1. Na2UO3(010) surface (space group C2/m, monoclinic), t_film = 15.3 Å: rVV10+U largest spin moment on one atom 1.628 μB
2. Fe2Nb2O7(010) surface (space group C2/m, monoclinic), t_film = 12.1 Å: r2SCAN largest spin moment on one atom 3.577 μB
3. blossite (copper pyrovanadate): PBEsol (remark: not the ground state) largest spin moment on one atom 0.585 μB; vs experiment: ordered moment = 0.84 μB (for Cu, 5 K, neutron powder diffraction)
4. Pd3Ni (space group P4/mmm, tetragonal): HISS (remark: doubtful: the run may have ended in a false, metastable or unconverged electronic or spin state) largest spin moment on one atom 1.460 μB
5. V5O12 (space group P1, triclinic): SCAN+rVV10 largest spin moment on one atom 0.901 μB
6. CaP (calcium monophosphide) (space group P-62m, hexagonal), P-site Sn (Sn_P) (site 1 of 2), site fraction 1/18: M08-HX largest spin moment on one atom 0.325 μB
7. Cs2NiCl5(100) surface (space group I4mm, tetragonal), t_film = 18.0 Å: r2SCAN largest spin moment on one atom 0.860 μB
8. CrZn4, slab model of the (110) surface, slab thickness ca. 13 Å, Miller indices {210} referred to the underlying cubic lattice: PBEsol (remark: doubtful: the result may have an error that comes from the set-up or the analysis) largest spin moment on one atom 3.229 μB
9. RuInI6 (space group C2, monoclinic), nanosheet, 1-layer-thick film: LDA largest spin moment on one atom 0.693 μB
10. Na2Cu3Ge4O12 (space group P-1), Sb substituting for Ge (5-fold site), 1 in 8: r2SCAN (remark: not the ground state) largest spin moment on one atom 0.671 μB
11. Li2UN2 (space group P-3m1, trigonal): HSE12s largest spin moment on one atom 1.652 μB
12. SrVO3 (space group P21/m): r2SCAN+D3(BJ) largest spin moment on one atom 0.807 μB
13. Rb2IrO2F4 (space group C2/m, monoclinic): r2SCAN largest spin moment on one atom 0.358 μB
14. RbMoPO5Cl(100) surface (space group P4/nmm, tetragonal), t_film = 6.5 Å: HSE06 largest spin moment on one atom 0.908 μB
15. CuAl2O4 (copper aluminate) (space group I41/amd, tetragonal): HSEsol largest spin moment on one atom 0.817 μB
16. Mn2IrN (space group P-6m2), (11-20) surface, 11.9 Å film: r2SCAN (remark: doubtful) largest spin moment on one atom 3.585 μB
17. MgCu2P2O8 (space group P1): BEEF-vdW largest spin moment on one atom 0.608 μB
18. orthorhombic europium(II) iodide (space group Pbca, orthorhombic): HSE06 largest spin moment on one atom 6.983 μB
19. Ta2O5 (tantalum pentoxide) (space group Pmmn, orthorhombic), Ta-site Cr (Cr_Ta), doped with 6.25% chromium: HSE06 (remark: doubtful: differences from other cells or methods may come from unequal k-meshes, smearings or other settings) largest spin moment on one atom 0.998 μB
20. double perovskite Sr2CeIrO6(010) surface, t_film = 11.7 Å: HSE06 largest spin moment on one atom 0.506 μB
21. Cs4RuO4 (space group C2/m): r2SCAN largest spin moment on one atom 1.135 μB
22. MnAl3 (space group P42/mnm, tetragonal): r2SCAN largest spin moment on one atom 1.175 μB
23. CoCu7(010) surface (space group P21/m, monoclinic), t_film = 6.2 Å: HSE06 (remark: doubtful: the result may have an error that comes from the set-up or the analysis) largest spin moment on one atom 2.084 μB
24. FeNiTe (space group P-3m1), sheet, 1 layer: rVV10 (remark: doubtful: differences from other cells or methods may come from unequal k-meshes, smearings or other settings) largest spin moment on one atom 2.427 μB, magnetocrystalline anisotropy (positive for an easy axis) 0.008 meV/atom, magnetocrystalline anisotropy per area of the film (positive for an easy axis) 0.052 mJ/m²
25. Sr3HfFe2O9 (space group P-3m1), Ru substituting for Fe, 1 in 6: PBEsol (remark: doubtful: the cells may differ in a second way, such as a distortion that only some of them made, so their differences needn't come from the stated change) largest spin moment on one atom 3.034 μB
26. Mn2FeAl (space group F-43m, cubic): r2SCAN+rVV10 (remark: doubtful: a reported test of magnetic order or of stability may not show what is said of it) largest spin moment on one atom 3.491 μB
27. InNiF6(10-10) surface (space group R-3, rhombohedral), t_film = 4.4 Å: PBEsol largest spin moment on one atom 1.968 μB
28. Sr2MgRhO6 (space group I4/m, tetragonal), neutral O vacancy defect (Vac_O) (4-fold site), 30-atom supercell: r2SCAN (remark: not the ground state) largest spin moment on one atom 1.153 μB
29. Hf2Zr3CrN6 (space group P-3m1, trigonal): HSE12s largest spin moment on one atom 2.478 μB
30. PbSb2O6-type manganese antimonate(11-20) surface, t_film = 7.8 Å: HSE06 largest spin moment on one atom 4.440 μB
31. SrCuF4 (space group I4/mcm, tetragonal): PBEsol largest spin moment on one atom 0.709 μB
32. ScAlNb2O8 (space group Cm, monoclinic), neutral interstitial Nb (Nb_i), 36-atom supercell: r2SCAN (remark: doubtful: the result may have an error that comes from the set-up or the analysis) largest spin moment on one atom 0.336 μB